We ran r2SCAN+SOC on Y₄Po₃Te (Pm3̄m, no. 221) and found that its theoretical electronic band gap is 0.00 eV.
We ran DFT-HSE06 on Ba₄C₂N₄Br₂ICl (P1, no. 1) and found that its effective mass of electrons is 0.45 m0.
We ran DFT-PBEsol on AgRa₂ReS₅O (I4mm, no. 107) and found that its mean density of states in a window of roughly ±0.4 eV centred on EF is 0.621 states/eV per atom and its enthalpy of mixing ΔH_mix from the Fm3̄m end members AgRa₂ReO₆ and AgRa₂ReS₆ is -10.66 meV atom⁻¹.
We ran SCAN on SnSi₈C (Cm, no. 8) and found that its theoretical electronic band gap is 0.00 eV.
We ran PET-MAD-S 1.6 (machine-learned potential) on rhenium incorporated on the tungsten sublattice (ReW) in tetragonal tungsten trioxide (P4/nmm, no. 129) (1-in-8 replacement) and found that its substitution energy E_sub is 2.27 eV.
We ran DFT-PBEsol on Ba₂Au₆Tl₃In₃ (Pm, no. 6) and found that its mean atomic volume is 24.4 Å^3/atom.
When Ca₂Pd₂Au₃(110) surface (C2/m, no. 12) (12.0 Å thick) is calculated with DFT-HSE06, the WF is 3.20 eV.
When a two-dimensional crystal of scandium(III) selenide (R3̄m, no. 166) (3 ML) is calculated with TASK, the theoretical electronic band gap is 2.24 eV. Experiment gives bulk Sc2Se3 (Fddd) a band gap of 2.13 eV.
We ran DFT (LDA) on RhPtPd₂Ga₂ (Pmc2₁, no. 26) and found that its mean density of states in a window of roughly ±0.4 eV centred on EF is 0.488 states/eV per atom.
When niobium incorporated on the vanadium sublattice (Nb_{V}) (site 1 of 2) in V₅RuGa₂ (P4̄m2, no. 115) (1-in-20 replacement) is calculated with DFT-PBEsol, the substitution energy E_sub is 0.36 eV.
When CdAg5Al10 (Cm) (close pair) is calculated with DFT-r2SCAN, the mean density of states in a window of roughly ±0.4 eV centred on EF is 0.319 states/eV per atom.
When ordered Cd₀.₂₅Zn₀.₇₅Se (Pmm2, no. 25) is calculated with DFT-HSE06, the theoretical widest band gap in the vicinity of the Fermi level is 2.068 eV and the theoretical highest occupied to lowest unoccupied eigenvalue gap is 2.068 eV. Experiment gives Cd0.25Zn0.75Se (alloy, F-43m) a band gap of 2.46 eV (film, 15 K, photoluminescence).
We ran HSE12 on the (101) surface of Ag9Cu (P4/m) (6.8 Å film) and found that its theoretical electronic band gap is 0.00 eV.
When Pt substituting for Cu in MgCu2SiS4 (Pmn21) (12.5% Pt) is calculated with DFT-HSE06, the theoretical widest band gap in the vicinity of the Fermi level is 1.683 eV, the theoretical highest occupied to lowest unoccupied eigenvalue gap is 1.177 eV, the total magnetic moment per cell is 1 μB and the maximum local spin moment is 0.418 μB. Experimentally, undoped MgCu2SiS4 (Pmn21) has a band gap of 3.2 eV (powder, UV/Vis/NIR diffuse reflectance).
When the (110) surface of IrGaGe2 (Cmcm) (10.7 Å film) is calculated with DFT-PBEsol, the WF is 4.51 eV.
When a neutral vacant nickel site (VNi) in Y₂IrNiAl (Imm2, no. 44) (30 atoms/cell) is calculated with DFT-r2SCAN, the mean density of states in a window of roughly ±0.4 eV centred on EF is 0.700 states/eV per atom.